gallium nitride, substitutional niobium impurity at the gallium site (Nb_Ga), net spin 1 μB at charge +1 and 2 μB at charge 0 by hybrid DFT (HSE06) → configuration-coordinate difference ΔQ between the q = +1 and q = 0 equilibrium geometries 1.35 amu^½ Å, maximum atomic displacement between charge states +1 and 0 0.10 Å
CH3N(CH3)CH2CHNCH3 adsorbed on Si-terminated CoSi2(111) by detailed balance with unit sticking on rev-vdW-DF2 (remark: this method missed its lab check on binding energies) → log10 of the rate constant for desorption in s⁻¹ at 200 °C -1.1, log10 of the rate constant for desorption in s⁻¹ at 300 °C 2.5, log10 of the rate constant for desorption in s⁻¹ at 400 °C 5.0
a-InGaZnO₄ (cooling rate 270 K/ps), In atom (bonded to 5 O and 1 H; to 6 O without the defect; 1.88 Å from the defect) at an O vacancy holding two H (charge 0; as two H on metals; the missing O was bonded to 1 In, 1 Ga and 2 Zn; nearest metals Ga at 1.8 Å, Zn at 2.0 Å, In at 2.2 Å, Zn at 2.3 Å and In at 3.6 Å) by LAK on r2SCAN geometries (remark: such values missed their lab check, which had only other elements; a learned potential made the glass) → ¹¹⁵In quadrupolar coupling constant C_Q -94 MHz
BaPdSi [No. 198] by DFT (r2SCAN) → a 6.703 Å [experiment: a = 6.666 Å (powder X-ray diffraction)]
H on Se's site in free-standing monolayer 1T-SnSe2 by r2SCAN+rVV10 → ground-state charge for electron chemical potential at midgap 1 e
rhodium [No. 225], isolated [100] nanowire with a diameter of 1.21 nm, made, 32 atoms per repeat by DFT (r2SCAN) → bond deficit of the ideal cut normalised to the bulk bond count (r_cut = 3.23 Å) 22 %, undercoordinated atom fraction (as cut, before relaxation) 62 %
missing O atom with N added, near the boundary of amorphous SiO₂ on amorphous InGaZnO₄, 1.3 Å into the amorphous InGaZnO4 from interface 1 by hybrid DFT (HSE06) (remark: one site in one model; a lower structure may be missing; the passivant doesn't stay bonded at the defect; includes a wider rearrangement of the stack; an unsure charge correction; not checked against measurements) → binding energy with respect to atomic N (positive = exothermic binding) at E_F = E_V of amorphous InGaZnO₄ 4.97 eV, binding energy of N relative to a free N atom (positive if bound), Fermi level at midgap of amorphous InGaZnO₄ 2.35 eV
gas-phase reaction Al(CH3)3 + SiH3OH → Al(OSiH3)(CH3)2 + CH4, second reactant: a molecular model of a lone silanol, in its smallest model; surface modeled: silica by transition-state theory with Eckart tunneling on r2SCAN-D4//ωB97X-D3(BJ) (remark: not checked against measurements; overstated, as the saddle lies below the reactants) → log₁₀[k_∞(100 °C)/(cm³ molec⁻¹ s⁻¹)] -9.6, log₁₀[k_∞(200 °C)/(cm³ molec⁻¹ s⁻¹)] -10.3, log₁₀[k_∞(300 °C)/(cm³ molec⁻¹ s⁻¹)] -10.9, log₁₀[k_∞(400 °C)/(cm³ molec⁻¹ s⁻¹)] -11.4
nickel monoaluminide [No. 221], interstitial oxygen atom (Oᵢ), another low site, O next to 2 Al and 4 Ni, 1.43 Å from the nearest ideal Al site by PBEsol on rescaled r2SCAN geometries (remark: not checked against measurements) → energy relative to the most stable r2SCAN site (O with 2 Al and 2 Ni neighbors) excluding zero-point energy 0.13 eV
rubidium–antimony neutral-atom pair in isolation, lowest electronic state found, positive if the Sb end is positive by scalar-relativistic r2SCAN → dipole moment function μ(R) at R = 0.7 Å -4.62 D, dipole moment function μ(R) at R = 0.8 Å -4.49 D, dipole moment function μ(R) at R = 0.9 Å -4.77 D, dipole moment function μ(R) at R = 1 Å -5.25 D, dipole moment function μ(R) at R = 1.1 Å -5.70 D, dipole moment function μ(R) at R = 1.2 Å -6.02 D
niobium [No. 229], isolated [100] nanowire with a diameter of 1.06 nm, made, 16 atoms per repeat by DFT (r2SCAN) → bond deficit of the ideal cut normalised to the bulk bond count (r_cut = 3.45 Å) 27 %, undercoordinated atom fraction (as cut, before relaxation) 75 %
YAl3N4 [Cm], Cr on Y's site, an ordered alloy by DFT (r2SCAN) → r_min(Cr–N), charge state q = +3 1.73 Å, Cr off-site displacement, q = +3 0.04 Å, r_min(Cr–N), charge state q = +2 1.78 Å, Cr off-site displacement, q = +2 0.03 Å, r_min(Cr–N), charge state q = 0 1.92 Å, Cr off-site displacement, q = 0 0.03 Å
RuCl(CO)₂ on Al-terminated RuAl(100) by rev-vdW-DF2 (remark: this method missed its lab check) → energy of formation from Ru(s), CH₄(g), H₂O(g), HCl(g) and H₂(g) 0.87 eV
amorphous HfO₂ surface with an OH density of 6.7 nm⁻², reaction C6H5S* + H* → PhSH at a full inhibitor layer of benzenethiol (bound by PhSH + OH* → C6H5S* + H2O; 4.2 per nm²), 1.19 nm² cell by HSE06-D3(BJ)//r2SCAN+rVV10 (remark: r2SCAN+rVV10 missed its lab check on layers' densities and losses; one patch of a glass that a learned potential made) → ΔE‡ 0.64 eV, heat of reaction at the DFT energy level (ΔE), to adsorbed products 0.32 eV, energy of reaction to the separated products 1.68 eV, E_des of the gaseous product 1.36 eV
substitutional B at a lattice site 1.7 Å below the ferromagnetic Ni(100) surface by rev-vdW-DF2 → z(B) − z(top atoms of clean surface) -1.83 Å, B displacement from the ideal lattice site 0.54 Å, nearest B–Ni separation 2.06 Å, Bader effective charge of B -0.01 e, change in the slab's magnetic moment -2.7 μB, maximum host-atom displacement Δr_max 0.58 Å
monoclinic ZrO2 [P21/c], H on O's site, threefold O site, charge +1 by DFT (r2SCAN) → nearest-neighbor H–O distance 2.45 Å, H–O stretching force constant for the nearest O atom 1.9 eV/Å², distance between H and its 2nd closest neighboring O atom 2.48 Å, k_stretch(H–O) for the 2nd closest O atom to H 1.7 eV/Å²
the gas-phase dissociative electron attachment e⁻ + ZrH3 → ZrH2 + H⁻ by ωB97M-V//ωB97X-D3(BJ) (remark: not checked against measurements) → 0 K thermochemical threshold energy 2.36 eV
*MoF₅ + *SiH₃ → *MoF₄ + *SiH₃F on Si-terminated Mo₃Si(110) by harmonic transition-state theory on r2SCAN+rVV10//rev-vdW-DF2 (remark: the same calculation in rev-vdW-DF2 missed its lab check on barriers) → log10 k_fwd (s⁻¹ per site, unit coverages) at 200 °C 6.9, log10 k_fwd (s⁻¹ per site, unit coverages) at 300 °C 7.9, log10 k_fwd (s⁻¹ per site, unit coverages) at 400 °C 8.6
4-layer stack of WSi2N4 in AbBcBbA BcCaCcB AbBcBbA BcCaCcB stacking, sites lettered from the bottom, anions in capitals by DFT (LDA) (remark: not checked against measurements) → vertical distance between the adjacent surface atomic planes of layers 1 and 2, counted from the bottom 2.999 Å, vertical distance between the adjacent surface atomic planes of layers 2 and 3, counted from the bottom 2.997 Å, vertical distance between the adjacent surface atomic planes of layers 3 and 4, counted from the bottom 2.999 Å
Na_In in free-standing monolayer InSe by r2SCAN+rVV10 (remark: the same atoms are lower as another defect; not checked against measurements) → formation energy when neutral (from bcc Na and solid In) 0.96 eV
a-InNbO_x (In:Nb = 5:1) by DD-PBE0 (remark: a learned potential made the glass; not checked against measurements; larger cells give narrower gaps) → calculated E_g including tail states 3.34 eV
tantalum phosphide [No. 109], isolated 0.57 nm thick (001) slab, 4 atomic layers, unlike faces with the top one Ta-terminated by PBEsol on rescaled r2SCAN geometries (remark: functionals differ widely on its moments) → density of states at the Fermi level 0.982 states/(eV atom)
aluminum nitride [No. 186], struck Al lattice atom, wurtzite structure, bonded to 4 N, 192-atom cell at 0 K, kicked about 3° off the line of one of its bonds, towards that neighbour, 3° from pointing at a bonded neighbour, 108° from the c axis, on a line that passes 0.1 Å from the N atom 1.9 Å ahead, one trajectory after a recoil of 20.6 eV by RPBE on r2SCAN geometries (remark: not checked against measurements) → excess energy of the relaxed damaged cell over the undamaged cell 8.24 eV
the gas-phase dissociative ionization e⁻ + MoF2Cl3 → MoF2Cl2⁺ + Cl + 2 e⁻ by r2SCAN-D4//ωB97X-D3(BJ) (remark: not checked against measurements) → 0 K thermochemical threshold energy 11.42 eV
(0001) face of alpha-quartz SiO₂ bearing 9.7 geminal silanols per square nanometer, etch step (*O)SiF3 + Cl2(g) → *OCl + SiClF3(g) (Cl2 breaking the last Si-O back bond; once the site has reacted with 1 HF), 1.44 nm² cell by r2SCAN+rVV10 (remark: this method missed its lab check on barriers; a lower path may exist) → energy barrier from the adsorbed reactants to the transition state 2.92 eV, barrier height relative to the separated reactants 2.71 eV, reverse barrier from the adsorbed products 1.60 eV, effective barrier (largest energy rise from an earlier to a later state along the pathway, including desorption) 2.92 eV
cleavage of the Si–O bond by HCl in water for the SiF₃-OSi(OH)₃ cluster model of SiO₂, 3 further explicit waters, etchant at 1 mol/L, its parts already together, associative path by ωB97M-V/SMD//B3LYP-D4 (remark: this method missed its lab check) → reactant complex (RC) electronic energy relative to infinitely separated reactants -46.6 kJ/mol, electronic energy of the first transition state relative to the separated reactants (Si-Cl forms and Si-O forms) 5.5 kJ/mol, ΔE_el (separated reactants → INT1 adduct) -19.7 kJ/mol, relative electronic energy of TS2 (H transfer, separated reactants as zero) -15.1 kJ/mol, INT2 (adduct) electronic energy relative to infinitely separated reactants -16.5 kJ/mol, ΔE(TS3, Si–O cleavage) relative to isolated reactants 3.9 kJ/mol
layered hexagonal (held flat) GaN with Zn on 33.3% of the cation sites and Nb on 16.7% of the cation sites, stress-free, one quasi-random Ga24Zn16Nb8N48 cell by r2SCAN+rVV10 → volume per cation site 23.15 Å³, c/a axial ratio 1.389
O_i defect in amorphous In-Ga oxide, cation ratio In:Ga = 1:1, at a site where it rests at charge 0 as a peroxide ion, with O bonded to Ga at 1.93 Å, Ga at 1.94 Å, and O bonded to Ga at 1.98 Å, In at 2.15 Å, Fermi level at the conduction band minimum, against ½O2 by DFT (r2SCAN) (remark: a learned potential made the glass; not checked against measurements, and a related check on crystals missed; one site in one model) → E^f (q = 0) 1.03 eV
gaseous SiH(SH)⁻, doublet, anion of: hydrido(sulfanyl)silicon by ωB97X-D3(BJ) → harmonic vibrational frequency of mode 1 of 6 (ascending order) 308 1/cm, harmonic vibrational frequency of mode 2 of 6 (ascending order) 403 1/cm, harmonic vibrational frequency of mode 3 of 6 (ascending order) 585 1/cm, harmonic vibrational frequency of mode 4 of 6 (ascending order) 855 1/cm, harmonic vibrational frequency of mode 5 of 6 (ascending order) 1944 1/cm, harmonic vibrational frequency of mode 6 of 6 (ascending order) 2740 1/cm
an adlayer of NH2 on Ru(10-11), 0.93 nm² cell by rev-vdW-DF2 → work function at an adsorbate density of 1.1 nm⁻² 4.74 eV, adsorbate Bader charge, averaged over the adlayer, at 1.1 adsorbates/nm² -0.31 e, work function at an adsorbate density of 4.3 nm⁻² 3.64 eV, adsorbate Bader charge, averaged over the adlayer, at 4.3 adsorbates/nm² -0.35 e, work function at an adsorbate density of 7.6 nm⁻² 2.84 eV, adsorbate Bader charge, averaged over the adlayer, at 7.6 adsorbates/nm² -0.37 e
clean Si(001)-2×1, calculated in a cell of four dimers, neutral Ge atom on Si's site, 1.18 nm² cell by r2SCAN+rVV10 (remark: its k-points omit Γ, so the gap may be too wide) → highest occupied level of the slab (with Ge in the fourth atomic layer (between the dimer rows), relative to vacuum) -5.33 eV, lowest unoccupied level of the slab (with Ge in the fourth atomic layer (between the dimer rows), relative to vacuum) -4.88 eV, highest occupied level of the slab (with Ge in the fourth atomic layer (under a dimer row), relative to vacuum) -5.33 eV, lowest unoccupied level of the slab (with Ge in the fourth atomic layer (under a dimer row), relative to vacuum) -4.88 eV
reaction Ti(CH3)2Cp2* → Ti(CH3)2(Cp)* + (Cp)* on Si-terminated C54-TiSi2(111) by rev-vdW-DF2 (remark: this method puts whole depositions too far uphill; the surface itself rearranges) → reaction energy E_rxn, non-interacting separate adsorbates -0.08 eV